compound, space group, system, experiment, method, remark, atomic volume [Å³/atom]
C4H8I4Sn, P-421c, 4.5 GPa, "C4H8I4Sn (P-421c) at ambient pressure: volume 19.25 Å³/atom (298 K, diffraction)", HSE06+D3(BJ), -, 14.8
KAg3CdC6N6, P312, -, -, MACE-MPA-0 (machine-learned potential), doubtful: it relaxed to a cell whose proportions differ from the given one's by over 8%, 21.6
ordered Rb0.5Cs0.5ScS2, P-6m2, -, -, PET-MAD-S 1.6+D3(BJ) (machine-learned potential), -, 24.7
BaHSeBr, P63mc, -, -, SevenNet-l3i5 (machine-learned potential), -, 33.3
C10H5FN2, P-1, 1.5 GPa, "C10H5FN2 (P-1) at ambient pressure: volume 11.77 Å³/atom (293 K, diffraction)", rVV10, -, 10.1
K2SrPbSn2O7, P3, -, -, DFT-PBEsol, -, 20.3
ordered In0.875Al0.125As, Pmmm, -, -, DFT-PBEsol, -, 22.1
BePb4SSe4, I4/m, -, -, DFT-PBEsol, -, 25.2